Calculations on the (100) face of Cu$_{2}$Pd$_{5}$Sb in I4/mmm (4.0 Å thin film) with r2SCAN meta-GGA (remark: doubtful) yield a near-Fermi-level density of states (DOS, window half-width ≈ 0.2 eV) of 0.606 states/eV per atom.
Calculations on the neutral nitrogen vacancy (VN) (site 3 of 4) in Ti$_{5}$HfN$_{6}$ in P4/mmm (48-site supercell) with r2SCAN meta-GGA yield a mean radial displacement of the defect's first coordination shell (positive outward) of 0.070 Å and a maximum atomic displacement in the host lattice of 0.078 Å.
Calculations on the (101) face of AlAu$_{5}$Mg$_{4}$ in P4/mmm (12.7 Å thin film) with HISS yield a work function of 3.87 eV.
With HSE06 hybrid DFT, we obtain for In$_{2}$Ag$_{2}$Te$_{3}$Se in C2 a ΔH$_{mix}$ relative to AgInTe$_{2}$ (I$\bar{4}$2d) and AgInSe$_{2}$ (I$\bar{4}$2d) of 6.727 meV per atom.
With HSE06 hybrid DFT, we obtain for an yttrium-on-platinum substitution (YPt) in tetragonal platinum(II) sulfide (1 in every 16 substituted) a calculated max. energy gap near E$_{F}$ of 1.477 eV and a calculated energy of the lowest unoccupied state relative to the highest occupied state of 0.000 eV. As measured, undoped PtS (P42/mmc) has a band gap of 1.4 eV (powder, diffuse reflectance).
With MACE-MPA-0 (machine-learned potential), we obtain for a neutral V vacancy in VB3 in R-3m (32-atom cell, V-rich) a formation energy E$_{f}$ of 4.11 eV.
Calculations on the (101) face of Ru$_{5}$WSc$_{4}$ in P4/mmm (12.3 Å thin film) with r2SCAN meta-GGA yield a calculated E$_{g}$ of 0.00 eV.
Calculations on a sulfur-on-chlorine substitution (SCl) in Cs$_{4}$HClBr$_{2}$ in P2/m (1 in every 4 substituted) with HSE06 hybrid DFT yield a calculated max. energy gap near E$_{F}$ of 3.267 eV, a calculated energy of the lowest unoccupied state relative to the highest occupied state of 0.886 eV, a net spin magnetic moment per cell of 1 μB and a maximum local spin moment of 0.897 μB.
Calculations on a magnesium-on-indium substitution (MgIn) in Ga$_{3}$InZn$_{4}$Ca$_{2}$ in P$\bar{4}$m2 (1 in every 4 substituted) with DFT (PBEsol) (remark: doubtful) yield a ΔE$_{sub}$ of 0.08 eV.
Calculations on InAlRhIrFe$_{2}$Hf$_{2}$ in I2$_{1}$2$_{1}$2$_{1}$ with r2SCAN meta-GGA yield a near-Fermi-level density of states (DOS, window half-width ≈ 0.4 eV) of 0.228 states/eV per atom and a ΔH$_{mix}$ relative to Hf$_{2}$Fe$_{2}$IrRhAl$_{2}$ (P$\bar{4}$m2) and Hf$_{2}$Fe$_{2}$IrRhIn$_{2}$ (P$\bar{4}$m2) of 4.237 meV per atom.
With r²SCAN+rVV10, we obtain for an indium-on-molybdenum substitution (InMo) (site 2 of 2) in Mo$_{2}$WZrS$_{8}$ in P3m1 (1 in every 8 substituted) a lattice constant a of 3.302 Å, a c-axis lattice parameter of 24.69 Å, an average nearest-neighbor distance at the 6-coordinate dopant site of 2.561 Å and a change in average atomic volume of 1.863 %.
Calculations on a two-dimensional (2D) nanosheet of MgCaP$_{2}$Se$_{6}$ in R3 (layer count 1) with rVV10 yield an average electron effective mass of 0.49 m₀.
Calculations on In4PbGe3Te4 in Pm with r²SCAN+D3(BJ) yield a formation energy per atom of -0.24 eV atom⁻¹.
Calculations on the (100) face of cobalt phosphoselenide in Pca2$_{1}$ (11.0 Å thin film) with HISS yield an electron affinity (EA) of 4.47 eV.
Calculations on Cu$_{3}$Co$_{2}$Pt in Pm with MACE-MPA-0 (machine-learned potential) yield a mean atomic volume of 12.4 Å3/atom.
Calculations on BiHgCsF$_{6}$ in P312 with HSE12+SOC yield a calculated E$_{g}$ of 5.18 eV.